{"formula": "CsAu2P", "sg": "I4_1/amd", "xc": "r²SCAN+rVV10", "volume per atom [A^3/atom]": 32.7}
{"formula": "RaAs2O6", "sg": "Fd-3m", "xc": "r2SCAN", "volume per atom [A^3/atom]": 12.1}
{"formula": "CrHfN", "sg": "P4/nmm", "case": "nonmagnetic calculation", "xc": "r2SCAN", "volume per atom [A^3/atom]": 11.8}
{"formula": "Tl2AlF5·H2O", "sg": "Cmcm", "xc": "r2SCAN", "volume per atom [A^3/atom]": 13.8}
{"formula": "K3TlO3", "sg": "P2_1/c", "xc": "r2SCAN", "volume per atom [A^3/atom]": 19.8}
{"formula": "Ba2CuNbO6", "sg": "I4/mmm", "case": "nonmagnetic calculation", "xc": "r2SCAN", "volume per atom [A^3/atom]": 13.6}
{"formula": "PbGe10Te6", "sg": "R-3m", "xc": "r²SCAN+rVV10", "volume per atom [A^3/atom]": 26.7}
{"formula": "Na2Ba2B10O17(OH)2", "sg": "C2", "xc": "r2SCAN", "volume per atom [A^3/atom]": 10.2, "experiment": "volume 10.20 Å³/atom (diffraction)"}